{"compound": "Cs2TaCl6", "space_group": "P-3m1", "method": "MS1", "volume [Å³/atom]": 32, "experiment": "Cs2TaCl6 (Fm-3m): volume = 30.10 Å³/atom (200 K, diffraction)"}
{"compound": "InGa3Al2Te6", "space_group": "Cm", "method": "HSE06+D3", "volume [Å³/atom]": 32}
{"compound": "Ti2MoN3", "space_group": "P4/mmm", "method": "MACE-MPA-0 (machine-learned potential)", "volume [Å³/atom]": 12}
{"compound": "NbWSe4", "space_group": "Cm", "method": "rev-vdW-DF2", "volume [Å³/atom]": 21}
{"compound": "TlLaCu2Cl6", "space_group": "R-3", "method": "DFT (r2SCAN)", "volume [Å³/atom]": 31}
{"compound": "Ag2Sb2Se5S", "space_group": "Cm", "method": "DFT (r2SCAN)", "volume [Å³/atom]": 27}
{"compound": "LuY2Fe9", "space_group": "R-3m", "method": "DFT (r2SCAN)", "volume [Å³/atom]": 16}
{"compound": "Y3GaSi3", "space_group": "Imm2", "method": "PET-MAD-S 1.6 (machine-learned potential)", "volume [Å³/atom]": 21}
{"compound": "Au12In3Sb", "space_group": "Fmm2", "method": "PET-OMat-S (machine-learned potential)", "volume [Å³/atom]": 19}
{"compound": "Pt4ZnAu3", "space_group": "Fmm2", "method": "SG4", "volume [Å³/atom]": 16}
{"compound": "PdAu3In2", "space_group": "C2/m", "method": "DFT (PBEsol)", "volume [Å³/atom]": 18}
{"compound": "CsAcS2", "space_group": "R-3m", "method": "DFT (PBEsol)", "volume [Å³/atom]": 34}
{"compound": "ZnPb3Si2", "space_group": "Pn-3m", "method": "DFT (PBEsol)", "volume [Å³/atom]": 26}
{"compound": "FeCo6Ni2", "space_group": "Immm", "method": "DFT (r2SCAN)", "volume [Å³/atom]": 11}
{"compound": "Cs2AgF4", "space_group": "I4/mmm", "method": "PET-MAD-S 1.6 (machine-learned potential)", "volume [Å³/atom]": 21, "experiment": "volume = 21.27 Å³/atom (diffraction)"}
{"compound": "GaGeS3", "space_group": "P-31m", "method": "rev-vdW-DF2", "volume [Å³/atom]": 21}